{"formula": "ScTl₃C₃", "sg": "P6₃/mmc, #194", "xc": "r2SCAN", "volume per atom [Å3/atom]": 17.1}
{"formula": "ScGe₂SbSe₅", "sg": "P3m1, #156", "xc": "GW (G0W0 from PBE)", "calculated band-gap energy [eV]": 0.90}
{"formula": "Ti₂NbN₃", "sg": "Pmmn, #59", "xc": "r2SCAN", "crystal density [g/cm^3]": 6.421, "average nearest-neighbor distance [Å]": 2.123, "unit-cell edge length a [Å]": 3.025, "length of lattice vector b [Å]": 4.301, "c-axis lattice parameter [Å]": 9.169}
{"formula": "WC-type NbN", "sg": "P6̄m2, #187", "measured": "volume 10.44 Å³/atom (diffraction)", "xc": "PBEsol", "volume per atom [Å3/atom]": 10.7}
{"formula": "SnSi₃O₈", "sg": "C2, #5", "case": "-1.5% axial strain in the [010] direction", "xc": "PBEsol", "electron effective mass [m₀]": 0.74}
{"formula": "hexagonal close-packed Ta", "measured": "Ta (P-421m): volume 18.41 Å³/atom (diffraction)", "xc": "EAM (force field)", "remark": "doubtful: it relaxed to a cell whose proportions differ from the given one's by over 8%", "volume per atom [Å3/atom]": 17.7}
{"formula": "HgMgSeTe", "sg": "P4/mmm, #123", "xc": "LDA", "ΔEf [eV per atom]": -0.54}
{"formula": "Pb₃GeSn₂", "sg": "Imm2, #44", "case": "+4.5% equibiaxial strain in (010), other strain components zero", "xc": "PBEsol", "DOS near EF (about ±0.2 eV) [states/eV per atom]": 0.250, "energy relative to the unstrained structure [meV atom⁻¹]": 33.96, "average in-plane normal stress (+ tensile, − compressive) [GPa]": 3.153}
{"formula": "Nb2HfO6", "sg": "P42/mnm", "xc": "r2SCAN", "calculated Eg^dir [eV]": 0.352}
{"formula": "epsilon-Ti2N", "sg": "P42/mnm", "case": "-3% uniaxial strain along [100]", "xc": "PBE", "lowest zone-center optical phonon frequency (negative if imaginary) [cm-1]": 95.43}
{"formula": "Ga4TeSe2S", "sg": "P3m1", "xc": "PET-MAD-S 1.6+D3(BJ) (machine-learned potential)", "remark": "without LO-TO splitting", "maximum zone-center phonon frequency (no LO-TO splitting) [cm-1]": 320}
{"formula": "KNaCo4Se4", "sg": "C2/m", "case": "-0.75% biaxial strain in the (001) plane", "xc": "SevenNet-l3i5 (machine-learned potential)", "energy relative to the unstrained structure [meV atom⁻¹]": 0.473, "average in-plane normal stress (+ tensile, − compressive) [GPa]": -0.526}
{"formula": "Se", "sg": "P3₁21, #152", "case": "(0001) biaxial strain, ε = -2%", "measured": "unstrained Se (gray, helical chains, P3121): band gap 1.84 eV", "xc": "HSE06", "calculated band-gap energy [eV]": 0.89}
{"formula": "Na₅Ni₉As₇", "sg": "P6̄, #174", "xc": "PBE", "volume per atom [Å3/atom]": 15.3}
{"formula": "ZnMgFeH6", "sg": "F-43m", "xc": "PBEsol", "volume per atom [Å3/atom]": 6.8}
{"formula": "As₂Sb₂SeTe₅", "case": "2D slab", "xc": "PBEsol", "remark": "doubtful", "electron affinity [eV]": 4.46}
{"formula": "SbBN₂", "sg": "C2/m, #12", "case": "(100) biaxial strain, ε = +2.4%", "xc": "rVV10", "maximum first-shell bond length around antimony [Å]": 2.150, "strain perpendicular to the (100) plane [%]": -1.752}
{"formula": "ScNi₆AsP₃", "sg": "P6̄m2, #187", "case": "uniaxially strained by +2.4% along [0001], zero transverse strain", "xc": "rev-vdW-DF2", "DOS near EF (about ±0.4 eV) [states/eV per atom]": 0.565, "energy relative to the unstrained structure [meV atom⁻¹]": 5.313, "uniaxial stress (tension positive) [GPa]": 5.762}
{"formula": "Sc2InN3", "sg": "Immm", "xc": "HSE03", "calculated Eg^dir [eV]": 2.650}
{"formula": "Ti₂TaNbRu₄", "sg": "P4/mmm, #123", "case": "+2% axial strain in the [110] direction", "xc": "r2SCAN", "energy relative to the unstrained structure [meV atom⁻¹]": 3.365, "uniaxial stress (tension positive) [GPa]": 3.161}
{"formula": "GeHfO₄", "sg": "P3̄m1, #164", "case": "P3m1 ordering, 25% unlike pairs", "measured": "GeHfO4 (I41/a): volume 10.34 Å³/atom (diffraction)", "xc": "PBEsol", "volume per atom [Å3/atom]": 25.0}
{"formula": "VB₂", "sg": "P6₃/mmc, #194", "xc": "PBEsol", "DOS near EF (about ±0.4 eV) [states/eV per atom]": 0.222}
{"formula": "monoclinic LaTaO₄", "xc": "LDA", "hole conductivity effective mass (directional harmonic mean) [m₀]": 1.781}
{"formula": "ScAlO₃ perovskite", "case": "+1.5% axial strain in the [001] direction", "xc": "rigid-ion Morse (force field)", "energy relative to the unstrained structure [meV atom⁻¹]": 2.225, "uniaxial stress (tension positive) [GPa]": 5.014}